With DFT-r2SCAN, we obtain for Li2MgGeO4 in Imma a bulk modulus of 134 GPa.
Calculations on Li4GdLuIn2 in P4/mmm, #123 with DFT-r2SCAN yield a bulk modulus of 45 GPa.
Calculations on RuIrVO6 in P42nm, #102 with DFT-r2SCAN yield a bulk modulus of 272 GPa.
Calculations on LuScNi2Sn in Pmmn, #59 with DFT-r2SCAN yield a bulk modulus of 110 GPa.
Calculations on NaB2F7 in P1, #1 with DFT-r2SCAN yield a bulk modulus of 11 GPa.
With r2SCAN+rVV10, we obtain for Sn16ICl8F55 in P4mm, #99 a bulk modulus of 28 GPa.
With r2SCAN+rVV10, we obtain for CsZn4BiAs2 in P4/mmm, #123 a bulk modulus of 36 GPa.
With DFT-r2SCAN, we obtain for TaNi2 in Fd-3m (no spin) a bulk modulus of 247 GPa.
Calculations on Ti2V3N2H4 in I4/mmm with DFT-PBE yield a bulk modulus of 209 GPa.
With DFT-r2SCAN, we obtain for LuCuSi in P-6m2, #187 a bulk modulus of 103 GPa.
Calculations on Ni6SnSb in Pmm2, #25 with DFT-r2SCAN yield a bulk modulus of 188 GPa.
With DFT-PBE, we obtain for EuCrReB6 in Imm2 a bulk modulus of 232 GPa.
With DFT-r2SCAN, we obtain for U2Cr in P6/mmm (no spin) a bulk modulus of 199 GPa.
Calculations on barium titanium borate in P63/m, #176 with r2SCAN+rVV10 yield a bulk modulus of 112 GPa.
With DFT-r2SCAN, we obtain for Mn3ZnN antiperovskite a bulk modulus of 132 GPa.
Calculations on LaRu2B2 in Fddd, #70 (no spin) with DFT-r2SCAN yield a bulk modulus of 177 GPa.
Calculations on K7Si3C32F21 in P1 with r2SCAN+rVV10 yield a bulk modulus of 65 GPa.
Calculations on lutetium oxybromide in P4/nmm, #129 with r2SCAN+rVV10 yield a bulk modulus of 43 GPa.
Calculations on SrPd2As2 in I4/mmm with DFT-r2SCAN yield a bulk modulus of 90 GPa.
Calculations on LaAgSb2 in P4/nmm with DFT-r2SCAN yield a bulk modulus of 64 GPa. Experimentally, it has a bulk modulus of 67.5 GPa (tetragonal ZrCuSiAs-type, powder, 300 K, synchrotron XRD under pressure).
Calculations on iron diboride in P6/mmm, #191 with DFT-r2SCAN yield a bulk modulus of 210 GPa.
Calculations on Na3Au3Sb2 in R-3m with r2SCAN+rVV10 yield a bulk modulus of 36 GPa.
With DFT-r2SCAN, we obtain for Gd2CCl in R-3m, #166 a bulk modulus of 73 GPa.
With r2SCAN+rVV10, we obtain for Cs2TlAgCl6 in Fm-3m a bulk modulus of 34 GPa.
With r2SCAN+rVV10, we obtain for rock-salt rubidium iodide in Fm-3m, #225 a bulk modulus of 13 GPa. When RbI (Fm-3m) is measured, the bulk modulus is 10.5 GPa (rocksalt, 298 K, isothermal, from compiled compressibilities).
Calculations on Li2La2Ti3O10 in I4/mmm, #139 with DFT-r2SCAN yield a bulk modulus of 131 GPa.
With DFT-PBE, we obtain for YCuSi in P-62m, #189 a bulk modulus of 96 GPa.
With DFT-r2SCAN, we obtain for cubic double perovskite Sr2AlSbO6 a bulk modulus of 177 GPa.
Calculations on KAu3Tl2As2 in R-3m, #166 with r2SCAN+rVV10 yield a bulk modulus of 36 GPa.
With r2SCAN+rVV10, we obtain for KNa4BiO5 in C2/m, #12 a bulk modulus of 41 GPa.
Calculations on LaTa2Si2C in P4/mmm, #123 with DFT-r2SCAN yield a bulk modulus of 163 GPa.
With r2SCAN+rVV10, we obtain for NaSbO2(OH)2 in P21/c, #14 a bulk modulus of 90 GPa.